Calculated properties

Compound & Space group & System & Functional & Volume [Å³/atom] & measured \\
\hline
trigonal cadmium fluoride & P3₁21 & - & PET-MAD-S 1.6 (machine-learned potential) & 12.8 & CdF2 (Fm-3m): volume 13.03 Å³/atom (diffraction) \\
cubic Zr₃VO₈ & Pm3̄m & at 2 GPa & MACE-MPA-0 (machine-learned potential) & 10.9 & - \\